Simulation summary

1. monoclinic sodium lanthanum palladium oxide NaLaPdO3 (space group C2/m, monoclinic): DFT-HSE06 calculated bandgap energy 2.2 eV
2. CaTi2SnO6 (space group Amm2): DFT-HSE06 calculated bandgap energy 3.0 eV
3. tetragonal magnesium indium nitride Mg6In2N (space group P4/mmm, tetragonal), F_i center: DFT-PBEsol binding energy of a single interstitial F atom 3.99 eV, relaxation volume of one F interstitial 3.8 Å3, F-induced change in net cell magnetic moment (one atom added) 0.00 Bohr magnetons
4. orthorhombic niobium osmium silicide Nb36OsSi23 (space group Pmm2, orthorhombic), (201)-oriented surface: DFT-r2SCAN E_surf 2.4 J/m2
5. cubic cadmium oxide CdO (space group Fm-3m, cubic), F_O center: the study of a defect (r2SCAN, against HSE06's band edges) defect formation energy at mid-gap under the most favorable growth conditions -1.44 eV
6. tetragonal intermetallic HfMn2Ga5 (space group I4/mmm, tetragonal): DFT-r2SCAN modulus of elasticity in shear 69 GPa, Young's modulus E 168 GPa
7. orthorhombic rubidium zinc oxide Rb2ZnO2 (space group Ibam, orthorhombic): r2SCAN+rVV10 cell volume per atom 18 Å^3/atom; vs experiment: Rb2ZnO2 (P21/c): volume 21.15 Å³/atom (diffraction)
8. cubic Bi12GeO20 (space group I23, cubic): DFT-r2SCAN cell volume per atom 16 Å^3/atom; vs experiment: volume 15.82 Å³/atom (diffraction)
9. rhombohedral tin selenide Sn3Se4 (space group R-3m, rhombohedral): DFT-r2SCAN modulus of elasticity in shear 11 GPa, Young's modulus E 29 GPa
10. monoclinic As2Te3 (space group P21/m, monoclinic): r2SCAN+D3 E_exf per unit area 21.8 meV/Å²
11. monoclinic strontium molybdenum oxide SrMo5O8 (space group P21/c, monoclinic): DFT-HSE06 cell volume per atom 12 Å^3/atom
12. monoclinic yttrium aluminum selenide YAlSe3 (space group P21/c, monoclinic): DFT-r2SCAN cell volume per atom 28 Å^3/atom
13. trigonal magnesium zinc oxide MgZnO2 (space group P3m1, trigonal): DD-r2SCANH with spin-orbit coupling calculated bandgap energy 5.0 eV; vs experiment: Mg0.5Zn0.5O (alloy): band gap 4.5 eV (film)
14. SnGeS3 (space group P21/c): r2SCAN+rVV10 E_exf per unit area 19.5 meV/Å², exfoliation energy excluding the vdW contribution 4.4 meV/Å²
15. CePt2Be2N (space group I4/mmm): DFT-PBEsol cell volume per atom 14 Å^3/atom
16. tetragonal intermetallic Cu4Ag (space group P4/nmm, tetragonal): DFT-r2SCAN heat of formation 0.1 eV/atom
17. Fe11Ti5O24 (space group P1): DFT-HSE06 calculated bandgap energy 1.6 eV
18. Ti2Se (space group Pnnm): r2SCAN+rVV10 cell volume per atom 16 Å^3/atom; vs experiment: volume 16.46 Å³/atom (diffraction)
19. CaPtCd (space group Pnma): DFT-r2SCAN calculated bandgap energy 0.0 eV
20. orthorhombic iron nickel silicide FeNiSi (space group Pnma, orthorhombic): DFT-r2SCAN cell volume per atom 11 Å^3/atom
21. tetragonal strontium copper silicide SrCu6Si2 (space group P4/mmm, tetragonal), (113)-oriented surface: DFT-r2SCAN E_surf 1.3 J/m2
22. hexagonal zirconium gallium antimonide Zr10Ga3Sb3 (space group P-62m, hexagonal): r2SCAN+rVV10 cell volume per atom 21 Å^3/atom
23. tetragonal intermetallic MnGaAl (space group P4/nmm, tetragonal): DFT-r2SCAN ρ 5.77 g/cm^3, energy above the lowest-energy combination of other phases 113 meV/atom, E_coh 3.34 eV/atom, D(E_F) 0.32 per eV per atom
24. orthorhombic iron oxide Fe4O5 (space group Cmcm, orthorhombic): DFT-r2SCAN modulus of elasticity in shear 77 GPa, Young's modulus E 205 GPa
25. cubic BaSnO3, start: r²SCAN: GW (G0W0 from r2SCAN) calculated bandgap energy 3.0 eV; vs experiment: band gap 2.95 eV (cubic perovskite, single crystal, optical transmission)
26. orthorhombic intermetallic Sc5Pd2Ga5 (space group Immm, orthorhombic), (013)-oriented surface: DFT-r2SCAN E_surf 1.4 J/m2
27. hexagonal BaHfSi3O9 (space group P-6c2, hexagonal): r2SCAN0 cell volume per atom 14 Å^3/atom; vs experiment: volume 14.20 Å³/atom (diffraction)
28. orthorhombic rubidium telluride Rb2Te3 (space group Pnma, orthorhombic): r2SCAN+rVV10 ρ 4.58 g/cm^3, energy above the lowest-energy combination of other phases -22 meV/atom, E_coh 2.69 eV/atom
29. orthorhombic LaTeCl (space group Pnma, orthorhombic): r2SCAN+rVV10 ρ 5.92 g/cm^3, energy above the lowest-energy combination of other phases -28 meV/atom, E_coh 5.05 eV/atom
30. monoclinic CuZn3O(PO4)2 (space group C2/m, monoclinic), (20-1)-oriented surface: DFT-r2SCAN E_surf 0.8 J/m2
31. β-K2SO4-type Ba2SiO4: G0W0 from r2SCAN (with r2SCAN's spin-orbit coupling added) calculated direct bandgap E_g,dir (G0W0 with SOC) 7.52 eV, lowest direct bandgap relative to the fundamental bandgap (one-shot GW with spin-orbit interaction) 0.00 eV
32. rhombohedral BiAlO3 (space group R3c): DFT-r2SCAN hydrogenic acceptor ionization energy E_A 26.1 meV, a_B* of a hydrogen-like acceptor 5.5 Å, donor level depth E_C − E_D (hydrogenic model) 2.8 meV, a_B* of a hydrogen-like donor 52.5 Å, total (electronic + ionic) dielectric constant ε_0 for screening of a point charge 50.1